Simulation summary

* M'-YTaO4 (P2/c), on the r2SCAN structure: an optimally tuned hybrid with spin-orbit coupling calculated direct band gap 6.81 eV; vs measured: YTaO4 (C2/c): optical gap = 5.0 eV (single crystal, absorption edge from Tauc plots of polarized transmittance)
* Pb3BiV3O12 (Cc), r2SCAN-optimized structure: DD-r²SCANH with spin-orbit coupling calculated direct band gap 4.27 eV
* RbCaF3 (Pm-3m): r²SCAN0 calculated direct band gap 10.13 eV; vs measured: band gap = 10.9 eV
* calcite-type GaBO3 (R-3c), r2SCAN-optimized structure: HSE06 with spin-orbit coupling calculated direct band gap 6.25 eV